Calculated properties

Within PBEsol, monoclinic ordered PbS0.25Se0.25Te0.5 (space group C2/m) is found to have a density of 8.253 g/cm³, a mean distance to the nearest neighbour of 3.049 Å, a lattice constant a of 14.57 Å, a lattice constant b of 4.400 Å, a lattice constant c of 7.619 Å and a β of the conventional cell of 100.0 °.

Within r2SCAN, KSbO3 (space group R-3) is found to have a density of 4.506 g/cm³, a mean distance to the nearest neighbour of 2.118 Å, a lattice constant a of 5.396 Å, a lattice constant c of 18.31 Å and a mean distance from the K site to its 6 nearest neighbours of 2.735 Å. When it is measured, a = 5.361, c = 18.211 Å (diffraction).

Within PBE, cubic manganese diselenide (space group Pa-3) (ferromagnetic (001) planes stacked antiferromagnetically) is found to have a density of 6.709 g/cm³ and a mean distance to the nearest neighbour of 2.455 Å.

Within PBE, rhombohedral Ge1 Sb2 Zn1 (space group R3m) is found to have a density of 5.332 g/cm³, a mean distance to the nearest neighbour of 2.652 Å, a lattice constant a of 4.395 Å, a lattice constant c of 21.31 Å and a mean distance from the Sb site to its 4 nearest neighbours of 2.692 Å.

Mg2CdCu3O6 (space group R32) was studied in PBEsol, where its density equals 5.400 g/cm³, its mean distance to the nearest neighbour equals 2.016 Å, its lattice constant a equals 6.145 Å, its lattice constant c equals 12.63 Å and its mean distance from the Cu site to its 4 nearest neighbours equals 2.065 Å.

cubic ordered SrHf0.5Ti0.5O3 (space group Fm-3m) was studied in PBEsol, where its density equals 6.484 g/cm³, its mean distance to the nearest neighbour equals 2.133 Å, its lattice constant a equals 7.988 Å and its mean distance from the Sr site to its 8 nearest neighbours equals 2.825 Å.

Within PBEsol, zinc-blende tin carbide ([110] axis strained uniaxially by -1.6%) is found to have a density of 6.869 g/cm³, a mean distance to the nearest neighbour of 2.169 Å, a shortest distance from C to its first shell of neighbours of 2.169 Å, a longest distance from C to its first shell of neighbours of 2.178 Å and a mean transverse strain of 0.393 %.

Within r2SCAN+D3(BJ), trigonal platinum ditelluride (space group P-3m1) is found to have a density of 10.10 g/cm³, a mean distance to the nearest neighbour of 2.700 Å, a lattice constant a of 4.041 Å, a lattice constant c of 5.232 Å and a mean distance from the Te site to its 3 nearest neighbours of 2.700 Å. When PtTe2 (P-3m1) is measured, the density is 10.16 g/cm³ (moncheite) and a = 4.01, c = 5.2 Å (CdI2 type (C6)).

Within PBEsol, alpha-quartz silicon dioxide (space group P3_221) is found to have a density of 2.595 g/cm³, a mean distance to the nearest neighbour of 1.621 Å, a lattice constant a of 4.948 Å, a lattice constant c of 5.441 Å and a shortest distance from Si to another atom of 1.621 Å. Experimentally, it has a density of 2.648 g/cm³ (α-quartz, calculated from cell) and a = 4.913, c = 5.405 Å (alpha quartz, 298 K, X-ray powder diffraction).

ZrSi5C6 (space group P3m1) was studied in PBE, where its density equals 3.673 g/cm³, its mean distance to the nearest neighbour equals 1.920 Å, its lattice constant a equals 3.168 Å, its lattice constant c equals 15.80 Å and its mean distance from the Zr site to its 4 nearest neighbours equals 2.128 Å.

monoclinic ordered BiAsSe1.5Te1.5 (space group Cm) was studied in PBE+D3(BJ), where its density equals 7.010 g/cm³, its mean distance to the nearest neighbour equals 2.708 Å, its lattice constant a equals 14.78 Å, its lattice constant b equals 4.016 Å, its lattice constant c equals 9.512 Å and its β of the conventional cell equals 94.64 °.

Within r2SCAN, orthorhombic ordered Sn0.5Si0.5O2 (space group Pmma) is found to have a density of 2.640 g/cm³, a mean distance to the nearest neighbour of 1.705 Å, a lattice constant a of 5.534 Å, a lattice constant b of 5.711 Å, a lattice constant c of 8.389 Å and a mean distance from the Sn site to its 4 nearest neighbours of 1.899 Å.

tetragonal ordered PbS0.5Se0.5 (space group P4/mmm) was studied in PBE, where its density equals 7.639 g/cm³, its mean distance to the nearest neighbour equals 3.055 Å, its lattice constant a equals 4.324 Å, its lattice constant c equals 6.109 Å and its shortest distance from Pb to another atom equals 3.055 Å.

Within PBE, TaNb3C4 (space group Pm-3m) is found to have a density of 9.367 g/cm³, a mean distance to the nearest neighbour of 2.241 Å, a lattice constant a of 4.481 Å and a mean distance from the Nb site to its 6 nearest neighbours of 2.241 Å.

trigonal Hg1 Mg1 Te3 Zn1 (space group P3m1) was studied in PBEsol, where its density equals 7.337 g/cm³, its mean distance to the nearest neighbour equals 2.906 Å, its lattice constant a equals 4.133 Å, its lattice constant c equals 10.30 Å and its mean distance from the Te site to its 6 nearest neighbours equals 2.941 Å.

tetragonal Ba1 Hf3 O9 Sr2 (space group P4/mmm) was studied in PBEsol, where its density equals 7.878 g/cm³, its mean distance to the nearest neighbour equals 2.220 Å, its lattice constant a equals 4.115 Å, its lattice constant c equals 12.35 Å and its mean distance from the Hf site to its 6 nearest neighbours equals 2.058 Å.

Within PBEsol, Pd3Au3Sn2 (space group Pmm2) is found to have a density of 14.06 g/cm³, a mean distance to the nearest neighbour of 2.818 Å, a lattice constant a of 4.648 Å, a lattice constant b of 5.876 Å, a lattice constant c of 4.961 Å and a mean distance from the Au site to its 12 nearest neighbours of 2.891 Å.

Within PBEsol, orthorhombic As3 Bi1 Se2 Te4 (space group Imm2) is found to have a density of 7.022 g/cm³, a mean distance to the nearest neighbour of 2.874 Å, a lattice constant a of 4.101 Å, a lattice constant b of 5.977 Å, a lattice constant c of 21.27 Å and a mean distance from the As site to its 6 nearest neighbours of 2.928 Å.

trigonal As1 Ga2 N1 (space group P3m1) was studied in PBEsol, where its density equals 5.702 g/cm³, its mean distance to the nearest neighbour equals 2.091 Å, its lattice constant a equals 3.571 Å, its lattice constant c equals 6.024 Å and its mean distance from the As site to its 4 nearest neighbours equals 2.370 Å.

K5NBr2 (space group P4/mmm) was studied in PBE, where its density equals 2.209 g/cm³, its mean distance to the nearest neighbour equals 3.159 Å, its lattice constant a equals 4.855 Å, its lattice constant c equals 11.78 Å and its mean distance from the Br site to its 9 nearest neighbours equals 3.679 Å.

Within PBE+D3(BJ), Ga2TeSe (space group R3m) is found to have a density of 5.316 g/cm³, a mean distance to the nearest neighbour of 2.513 Å, a lattice constant a of 3.937 Å, a lattice constant c of 24.15 Å and a mean distance from the Ga site to its 4 nearest neighbours of 2.548 Å.

Within PBE, 4H-Si (space group P63/mmc) is found to have a density of 2.284 g/cm³, a mean distance to the nearest neighbour of 2.364 Å, a lattice constant a of 3.858 Å, a lattice constant c of 12.67 Å and a mean distance from the Si site to its 4 nearest neighbours of 2.367 Å. When it is measured, a = 3.84, c = 12.59 Å (4H, single crystal, X-ray diffraction). When Si (diamond structure, Fd-3m) is measured, the density is 2.35 g/cm³.

Within PBE, columbite titania is found to have a density of 4.211 g/cm³, a mean distance to the nearest neighbour of 1.880 Å, a lattice constant a of 4.583 Å, a lattice constant b of 5.575 Å, a lattice constant c of 4.931 Å and a mean distance from the Ti site to its 6 nearest neighbours of 1.990 Å. Experimentally, TiO2 (Pbcn) has a density of 4.329 g/cm³ (TiO2 II (α-PbO2 type)) and a = 4.531, b = 5.501, c = 4.906 Å (powder, on the paper's own axes).

Nb2Pb4C3Ge3 (space group P3m1) was studied in r2SCAN, where its density equals 7.864 g/cm³, its mean distance to the nearest neighbour equals 2.453 Å, its lattice constant a equals 3.467 Å, its lattice constant c equals 25.73 Å and its mean distance from the Nb site to its first shell of neighbours equals 2.019 Å.